Simulation summary

Crystal, Space group, Case, Functional, Remark, Result, lab value
SrAg2, Imma, "(110) surface, 6.2 Å film", AM05, -, density of states within about 0.2 eV of the Fermi level 0.392 states/eV per atom, -
Cu3Au-type ZrIr3(111) surface, -, 11.5 Å film, GGA-PBE, -, density of states within about 0.2 eV of the Fermi level 1.021 states/eV per atom, -
Pd2GeSi, Pmn21, "(100) surface, 8.7 Å film", GGA-PBE, -, density of states within about 0.2 eV of the Fermi level 0.412 states/eV per atom, -
Ir1 La1 Si3(100) surface, No. 107, 4.3 Å film, r²SCAN, -, density of states within about 0.2 eV of the Fermi level 0.588 states/eV per atom, -
Ba1 Si1, No. 63, -, SCAN, -, density of states within about 0.2 eV of the Fermi level 0.260 states/eV per atom, -
Hf3 O8 W1(010) surface, No. 65, 6.9 Å film, GGA-PBE, -, density of states within about 0.2 eV of the Fermi level 0.519 states/eV per atom, -
Au3 Bi1 In2(010) surface, No. 12, 5.4 Å film, PBEsol+D3(BJ), -, density of states within about 0.2 eV of the Fermi level 0.486 states/eV per atom, -
Ta, -, "(110)-oriented film, about 14 Å thick, with W for the outermost Ta", GGA-PBEsol, -, density of states within about 0.2 eV of the Fermi level 1.144 states/eV per atom, -
C1 N2 Ti3(10-10) surface, No. 164, 5.2 Å film, GGA-PBE, -, density of states within about 0.2 eV of the Fermi level 0.521 states/eV per atom, -
Ba1 Si2, -, "(11-20)-oriented film, about 10 Å thick, with Y for the outermost Ba", GGA-PBEsol, -, density of states within about 0.2 eV of the Fermi level 0.439 states/eV per atom, -
Mn1 Pt1 Sb1, No. 216, -, DFT-LDA, -, density of states within about 0.2 eV of the Fermi level 0.247 states/eV per atom; mean Fermi velocity 8.084 10⁵ m/s; spin polarisation near the Fermi level 95.53 %; largest spin moment on one atom 3.767 μB, "ordered moment = 4.02 μB (for Mn, XMCD sum rules)"
TiWGe2Si2, F222, "(110) surface, 4.1 Å film", GGA-PBEsol, -, density of states within about 0.2 eV of the Fermi level 0.560 states/eV per atom, -
ordered Mg0.25Cd0.75, -, "(0001)-oriented film, about 10 Å thick, with Na for the outermost Mg", GGA-PBEsol, doubtful, density of states within about 0.2 eV of the Fermi level 0.372 states/eV per atom, -
Nb1 W6, No. 12, -, GGA-PBEsol, -, density of states within about 0.2 eV of the Fermi level 0.379 states/eV per atom, -
ordered Zr0.5Ti0.5Si2(110) surface, No. 22, 8.6 Å film, DFT-LDA, -, density of states within about 0.2 eV of the Fermi level 0.653 states/eV per atom, -
Si4 Ti1 V1(010) surface, No. 11, 7.1 Å film, DFT-LDA, -, density of states within about 0.2 eV of the Fermi level 0.547 states/eV per atom, -